Simulation summary

Formula & Space group & System & Functional & Remark & Highest optical phonon frequency at Γ [cm-1] & experiment \\
\hline
F6 Sr1 V1 & No. 166 & +2% biaxial (11-20) strain at constant perpendicular cell length & HSE06 & doubtful: the cells may differ in a second way, such as a distortion that only some of them made, so their differences needn't come from the stated change; without LO-TO splitting & 630 & - \\
Au1 Ga2 Sn1 Sr1 & No. 44 & - & PBEsol & without LO-TO splitting & 211 & - \\
Al1 B4 N5 & No. 44 & (001) in-plane biaxial strain of +1% & r²SCAN & without LO-TO splitting & 1151 & - \\
C1 N2 Ta3 Ti3 & No. 156 & - & PBEsol & without LO-TO splitting & 653 & - \\
Be1 Te4 Zn3 & No. 121 & (001) in-plane biaxial strain of -1% & r²SCAN & without LO-TO splitting & 436 & - \\
C49 zirconium disilicide & - & -3% uniaxial strain parallel to [100] & PET-OMat-S (machine-learned potential) & without LO-TO splitting & 433 & - \\
K1 La1 O6 Sn2 & No. 12 & fixed KLaTi2O6 cell & PBEsol & without LO-TO splitting & 821 & - \\
Pd4 Si3 Sn1 Y2 & No. 38 & - & r²SCAN & without LO-TO splitting & 412 & - \\
Al1 C2 W1 & No. 156 & - & HSE06 & without LO-TO splitting & 822 & - \\
calcium peroxide (CaO2) & No. 71 & - & PBEsol & without LO-TO splitting & 908 & - \\
Al1 Nb2 Ta1 & No. 123 & - & PBEsol & without LO-TO splitting & 307 & - \\
Ag1 Au3 Li4 Se4 & No. 12 & fixed Li4AgAu3S4 cell & SevenNet-l3i5 (machine-learned potential) & without LO-TO splitting & 427 & - \\
Li1 Na1 Se3 Zr1 & No. 12 & (001) in-plane biaxial strain of +0.8% & HSE06 & without LO-TO splitting & 281 & - \\
Al5 As2 P3 & No. 119 & - & r²SCAN & without LO-TO splitting & 470 & - \\
Ac1 Bi1 Rb2 S4 & No. 10 & at 2 gigapascals & r²SCAN & without LO-TO splitting & 266 & - \\
O4 Sn2 Ti1 & No. 164 & - & PBEsol & without LO-TO splitting & 693 & - \\
Mo1 Ru2 Zr3 & No. 123 & - & r²SCAN & without LO-TO splitting & 265 & - \\
WRu5Al4 & P4/mmm & - & r²SCAN & without LO-TO splitting & 343 & - \\
F6 Na1 Rb1 Zn1 & No. 149 & - & PBEsol & doubtful: a missing or small moment may come from starting with too little spin, or none; without LO-TO splitting & 471 & - \\
Ga4 S3 Te1 & No. 156 & (0001) in-plane biaxial strain of -1.5% & vdW-DF2 & without LO-TO splitting & 308 & - \\
Cu2As & P4/nmm & - & HSE06 & without LO-TO splitting & 220 & - \\
As2 Ba1 Cu1 Sr1 & No. 36 & - & r²SCAN & doubtful: it relaxed to a cell whose proportions differ from the given one's by over 8%; without LO-TO splitting & 218 & - \\
Cd4 Mg1 Se2 Te3 & No. 160 & at 4 gigapascals & PET-OMat-S (machine-learned potential) & without LO-TO splitting & 294 & - \\
Pt1 Rb2 & No. 225 & - & PET-MAD-S 1.6+D3(BJ) (machine-learned potential) & without LO-TO splitting & 80 & - \\
Be1 Se4 Zn3 & No. 156 & - & PBEsol & without LO-TO splitting & 512 & - \\
gamma-TiAl & P4/mmm & - & r²SCAN & without LO-TO splitting & 314 & - \\
F6 Fe1 La1 & No. 225 & (110) in-plane biaxial strain of +1.6% & HSE06 & without LO-TO splitting & 596 & - \\
Sr2ZnPbTe4 & P2/m & - & r²SCAN & without LO-TO splitting & 146 & - \\
Ge8 Li1 Mg3 & No. 166 & - & PBEsol & without LO-TO splitting & 339 & - \\
Cu1 Gd1 O2 & No. 194 & - & rigid-ion Morse (force field) & doubtful: it relaxed to a cell whose proportions differ from the given one's by over 8%; without LO-TO splitting & 776 & - \\
1T-niobium ditelluride & No. 164 & ε = +2.25% along [11-20], all other strain components zero & r²SCAN+D3(BJ) & without LO-TO splitting & 259 & unstrained NbTe2 (monoclinic distorted 1T, C2/m): highest zone-centre phonon = 254.1 cm⁻¹ (Raman spectroscopy) \\
gamma′-Pt3Al & - & -1.5% uniaxial strain parallel to [111] & PBEsol & without LO-TO splitting & 234 & - \\